{"formula": "NaAl(CO₃)₂", "sg": "R3̄", "xc": "r²SCAN", "frequency of the strongest IR mode between 770 and 1250 cm⁻¹ [1/cm]": 862, "relative contribution of the most intense infrared peak in the range 770–1250 cm⁻¹ to the total intensity of the whole spectrum [%]": 3, "maximum IR mode intensity (770–1250 cm⁻¹) [km/mol per formula unit]": 207, "ΣI_IR/V (770–1250 cm⁻¹) [km/mol per Å³]": 2.35}
{"formula": "LuSiB₃O₈", "sg": "P2₁/c", "xc": "r²SCAN", "frequency of the strongest IR mode between 770 and 1250 cm⁻¹ [1/cm]": 883, "relative contribution of the most intense infrared peak in the range 770–1250 cm⁻¹ to the total intensity of the whole spectrum [%]": 9, "maximum IR mode intensity (770–1250 cm⁻¹) [km/mol per formula unit]": 1147, "ΣI_IR/V (770–1250 cm⁻¹) [km/mol per Å³]": 73.70}
{"formula": "P₂TeO₇", "sg": "P2₁/c", "xc": "r²SCAN+rVV10", "frequency of the strongest IR mode between 770 and 1250 cm⁻¹ [1/cm]": 958, "relative contribution of the most intense infrared peak in the range 770–1250 cm⁻¹ to the total intensity of the whole spectrum [%]": 22, "maximum IR mode intensity (770–1250 cm⁻¹) [km/mol per formula unit]": 2346, "ΣI_IR/V (770–1250 cm⁻¹) [km/mol per Å³]": 61.58}
{"formula": "willemite-II Si₃N₄", "sg": "I4̄3d", "case": "window: 770 1250", "xc": "PBEsol", "frequency of the strongest IR mode between 770 and 1250 cm⁻¹ [1/cm]": 825, "maximum IR mode intensity (770–1250 cm⁻¹) [km/mol per formula unit]": 8423, "ΣI_IR/V (770–1250 cm⁻¹) [km/mol per Å³]": 127.14, "relative contribution of the most intense infrared peak in the range 770–1250 cm⁻¹ to the total intensity of the whole spectrum [%]": 89, "highest Γ-point phonon frequency without LO–TO splitting [1/cm]": 920, "observed": "Si3N4 (P63/m): highest zone-centre phonon = 1047 cm⁻¹ (Raman)"}
{"formula": "berlinite (AlPO₄)", "xc": "r²SCAN", "frequency of the strongest IR mode between 770 and 1250 cm⁻¹ [1/cm]": 1101, "relative contribution of the most intense infrared peak in the range 770–1250 cm⁻¹ to the total intensity of the whole spectrum [%]": 35, "maximum IR mode intensity (770–1250 cm⁻¹) [km/mol per formula unit]": 1565, "ΣI_IR/V (770–1250 cm⁻¹) [km/mol per Å³]": 40.01}
{"formula": "cristobalite-type BPO₄", "xc": "r²SCAN", "remark": "with a line 84% as strong at 926 cm⁻¹", "frequency of the strongest IR mode between 770 and 1250 cm⁻¹ [1/cm]": 1074}
{"formula": "NaAlSi2O6", "sg": "P43212", "case": "window: 770 1250", "xc": "r²SCAN", "frequency of the strongest IR mode between 770 and 1250 cm⁻¹ [1/cm]": 992, "maximum IR mode intensity (770–1250 cm⁻¹) [km/mol per formula unit]": 1844, "ΣI_IR/V (770–1250 cm⁻¹) [km/mol per Å³]": 35.04, "relative contribution of the most intense infrared peak in the range 770–1250 cm⁻¹ to the total intensity of the whole spectrum [%]": 27, "highest Γ-point phonon frequency without LO–TO splitting [1/cm]": 1152}